[MACE-MPA-0 (machine-learned potential)] ordered PbS0.25Se0.75 (space group P4/mmm, no. 123), neutral V(S), 32-atom supercell, elemental reference states: formation enthalpy = 2.00 eV
[r²SCAN+rVV10] WNbSe4 (space group P-6m2, no. 187): unit-cell edge length a = 3.380 Å, cell length c = 13.00 Å
[DFT (PBEsol)] AlS, Ge substituting for Al in a sheet, 1 in 18 (remark: doubtful): work function = 4.21 eV
[r2SCAN meta-GGA] Hf4CN2 (space group I-4m2, no. 119), Zr(Hf) (4-fold site), 1 of 20 replaced: electronic DOS in a window of about ±0.4 eV centered on the Fermi energy = 0.457 states/eV per atom
[rSCAN] alpha-quartz GeO2 (remark: doubtful: it includes the strain energy of another functional's geometry): formation energy per atom = -1.75 eV/atom [experiment: formation enthalpy = -131.7 kcal/mol (quartz type)]
[r2SCAN meta-GGA] NaCl-type ScS, P(S), 1 of 16 replaced: unit-cell edge length a = 5.225 Å, mean distance between the dopant and its 6 nearest neighbours = 2.569 Å, volumetric strain based on volume per atom = 0.426 %
[MACE-MPA-0 (machine-learned potential)] MoSi3C4 (space group P3m1, no. 156), neutral V(C) (site 3 of 4), 32-atom supercell, elemental reference states: formation enthalpy = 0.87 eV
[MS2] ordered Ga0.8Al0.2P0.8As0.2(100) (space group Imm2, no. 44), 5.8-Å-thick slab: calculated bandgap = 0.46 eV
[PBE+D3(BJ)] NbO2 (space group P63/mmc, no. 194), freestanding sheet, N = 3 layers: electronic DOS in a window of about ±0.2 eV centered on the Fermi energy = 0.775 states/eV per atom
[PBE+D3(BJ)] MoWS2Te2 (space group P3m1), Br substituting for S (site 3 of 4), 25% Br: unit-cell edge length a = 3.336 Å, cell length c = 26.22 Å, mean distance between the dopant and its 3 nearest neighbours = 2.703 Å, volumetric strain based on volume per atom = 2.803 %
[revPBE+D3(BJ)] ordered Cd0.5Mg0.25Zn0.25Te (space group I-4, no. 82): V/N = 32.2 Å^3/atom
[DFT (PBEsol)] TaNbAsP (space group Imm2), (010) surface, 8.5 Å film: electronic DOS in a window of about ±0.2 eV centered on the Fermi energy = 0.714 states/eV per atom
[DFT (PBEsol)] Au, (110)-oriented slab, roughly 13 Å in thickness, outermost Au sites occupied by Ag: average nearest-neighbor distance ⟨dNN⟩ = 2.825 Å, thickness d from the bottommost to the topmost atom = 11.34 Å, separation between a replacement atom and the closest atom in the rest of the thin film = 2.800 Å
[DFT (PBEsol)] HfZrO4 (space group P21/m), (010) surface, 7.1 Å film: electron affinity χ = 2.36 eV
[DFT (PBE)] SnSi2Ge3 (space group Cm, no. 8), Al(Si) (site 2 of 3), 1 of 12 replaced: unit-cell edge length a = 7.093 Å, b lattice parameter = 12.34 Å, cell length c = 7.099 Å, mean distance between the dopant and its 4 nearest neighbours = 2.514 Å, volumetric strain based on volume per atom = 0.077 %
[DFT (PBE)] GaCuAsCl(010) (space group Cc, no. 9), 3.9-Å-thick slab: average nearest-neighbor distance ⟨dNN⟩ = 2.277 Å, geometric slab thickness excluding atomic radii = 2.587 Å, shortest interatomic distance = 2.201 Å
[DFT (PBE)] Cu3Pt(111) (space group Pm-3m, no. 221), 4.3-Å-thick slab (remark: doubtful): electronic DOS in a window of about ±0.2 eV centered on the Fermi energy = 0.477 states/eV per atom
[PBE+D3(BJ)] 1T-TaS2, freestanding sheet, N = 3 layers: work function = 5.11 eV [experiment: TaS2 (P-3m1): work function = 5.2 eV]
[r2SCAN meta-GGA] ScCu2N2I (space group P-6m2), (11-20) surface, 8.1 Å film: electronic DOS in a window of about ±0.2 eV centered on the Fermi energy = 0.718 states/eV per atom
[DFT (PBE)] MoW2(010) (space group Fmmm, no. 69), 4.5-Å-thick slab: average nearest-neighbor distance ⟨dNN⟩ = 2.598 Å, geometric slab thickness excluding atomic radii = 2.063 Å, shortest interatomic distance = 2.586 Å
[DFT (PBEsol)] In4GaAlN6 (space group Cm), (010) surface, 10.2 Å film: ionization energy = 5.27 eV
[DFT (PBEsol)] Cu2SnBi (space group P-6m2): electronic DOS in a window of about ±0.2 eV centered on the Fermi energy = 0.403 states/eV per atom, isotropic shear modulus μ (Hill approximation) = 34.25 GPa, Young's modulus E in the Hill approximation = 90.85 GPa, C11 = 125.1 GPa, C12 = 75.21 GPa, C13 = 59.82 GPa
[DFT-LDA] zinc-blende HgSe (space group F-43m) (remark: doubtful: it includes the strain energy of another functional's geometry): formation energy per atom = -0.20 eV/atom [experiment: formation enthalpy = -10.35 kcal/mol (298 K)]
[PET-MAD-S 1.6+D3(BJ) (machine-learned potential)] ordered InSe0.75S0.25 (space group Pmn21, no. 31), freestanding sheet, N = 2 layers: energy of cleavage = 0.31 J/m²
[PET-OMAD-S (machine-learned potential)] ZrTa2C3 (space group Immm): V/N = 11.4 Å^3/atom
[r2SCAN meta-GGA] GaAl3O6 (space group R3), neutral Ga vacancy, 40-atom cell, from the pure elements (remark: doubtful: it includes the strain energy of another functional's geometry): formation enthalpy = 9.34 eV
[r2SCAN meta-GGA] HfTe2 (space group P-3m1, no. 164), freestanding sheet, N = 2 layers: work function = 4.84 eV
[r2SCAN meta-GGA] NiGaS2Br2 (space group Pmm2), neutral Ni vacancy, 24-atom cell: electronic DOS in a window of about ±0.4 eV centered on the Fermi energy = 0.506 states/eV per atom, total spin moment ms of the cell = 0.000 Bohr magnetons, largest atomic spin magnetic moment = 0.000 Bohr magnetons
[PET-OMat-S (machine-learned potential)] L10 CoPt (space group P4/mmm): V/N = 13.4 Å^3/atom [experiment: volume = 13.34 Å³/atom (diffraction)]
[PBEsol+D3(BJ)] ZnSiN2(11-20) (space group R3m, no. 160), 9.2-Å-thick slab: ionization energy = 5.47 eV
[DFT-LDA] B1 SnC(001), 7.1-Å-thick slab (remark: doubtful: it includes the strain energy of another functional's geometry): surface energy per unit area = 0.99 J/m²
[PBE+SOC] Sc3BiSe2S4, freestanding sheet: calculated bandgap = 1.56 eV